Within r2SCAN, Eu3HgO (Pm-3m) is found to have a formation enthalpy of -1.5 eV per atom.

Within HSE06, V6O11 (P-1) is found to have a calculated Eg of 1.2 eV.

Within a search for surface states (r2SCAN), wurtzite-derived Mg2SbN3 (Cmc21) (remark: may differ on a face or cut of like energy) is found to have a calculated band gap narrowing due to unoccupied surface states of 0.02 eV, a calculated extent of occupied surface states into the band gap of 0.00 eV and a calculated energy range of the band gap covered by surface states of 0.02 eV.

When SmZn (Pm-3m) is measured, the volume is 23.76 Å³/atom (diffraction). CsCl-type SmZn was studied in r2SCAN, where its mean atomic volume equals 24 Å3/atom.

Within r2SCAN, interstitial O in Sc3Zr5N8 (R-3m) is found to have a binding energy (BE) of one additional O atom of 0.71 eV, a ΔV_rel(O_i) of 12.0 Å3 and a difference in total cell magnetic moment (with minus without one interstitial O atom) of 0.00 μB.

A (103) slab of BeHgSi2P4 (I-4) was studied in r2SCAN (remark: may be polar), where its γ_surf equals 0.9 J m⁻².

Within r2SCAN, against HSE06's band edges, the Zn interstitial in Ba2Bi2O5 (P21/c) is found to have a donor depth below Ec of 0.68 eV and a depth ΔE of the deepest defect level from the closer of Ec and Ev of 0.68 eV.

Ga15CrSi16O48 (Cm) was studied in r2SCAN, where its mean atomic volume equals 11 Å3/atom.

Within r2SCAN+U, HgCo15(CO3)16 (R-3) is found to have a shear elastic modulus of 57 GPa and an elastic modulus of 148 GPa.

BaTe2F10 (C2/c) was studied in r2SCAN+rVV10, where its formation enthalpy equals -2.8 eV per atom.

LaYO2(O2) (Cm) was studied in PBEsol, where its fixed-lattice dE_g/dT near 300 K equals -1.191 meV/K, its optical dielectric constant ε∞ (PBEsol) equals 4.40, its ε0 (PBEsol) equals 15.3 and its ⟨ħω⟩ of the polar modes (PBEsol) equals 60 meV.

Within r2SCAN, LiZr4N5 (I4/m) is found to have an orientationally averaged coefficient of linear thermal expansion αL at 300 K from fully quasiharmonic r²SCAN calculations of 7.8 ×10⁻⁶ K⁻¹ and an absolute ratio of negative- to positive-Grüneisen mode contributions to thermal expansion at 300 K, calculated with r²SCAN of 0.00 %.

ZnSnN2 (Pmc21) was studied in r2SCAN, where its net spin moment equals 0.0 μB/atom.

MgAg6Al3 (P21/m) was studied in r2SCAN, where its average energy of a set of vacancies equals 0.60 eV.

A (311) slab of Si7C (P-43m) was studied in r2SCAN+rVV10, where its γ_surf equals 1.4 J m⁻².

A (110) slab of Cs3SbI (C2/m) was studied in r2SCAN+rVV10, where its γ_surf equals 0.2 J m⁻².